PtCu3As2 in P-4m2 by SCAN -> DOS near E_F (about ±0.2 eV) 0.356 states/eV per atom
W3Pt in Pm-3m, cell parameters taken from Ni3Pt by DFT (PBE) -> mean NN distance 2.584 Å, average distance from the W site to its 12 nearest neighbors 2.584 Å
Au4In5Ga3 in P-43m by DFT-LDA -> DOS near E_F (about ±0.4 eV) 0.327 states/eV per atom
Cu4SbAs in P4mm by DFT (PBEsol) -> a 3.867 Å, c-axis lattice parameter 5.947 Å, ρ 8.420 g/cm³, mean NN distance 2.506 Å
W5Mo in Cmmm, -3% axial strain along [100] at fixed cross-section by DFT (PBEsol) (remark: doubtful: the k-mesh, or the interpolation on it, may be too coarse) -> DOS near E_F (about ±0.2 eV) 0.506 states/eV per atom
HfTiN2 in P-6m2, -3% (11-20) biaxial strain by rSCAN -> DOS near E_F (about ±0.2 eV) 0.222 states/eV per atom
WSO6, sheet by DFT (PBEsol) (remark: doubtful) -> WF 9.2 eV
wurtzite InN in P63mc, +1.5% biaxial strain in the (10-10) plane by PET-OMat-S (machine-learned potential) (remark: without LO-TO splitting) -> highest-frequency Γ mode without LO–TO splitting 518 1/cm; vs experimental value: InN (F-43m): highest zone-centre phonon = 457 cm⁻¹ (film, Raman scattering)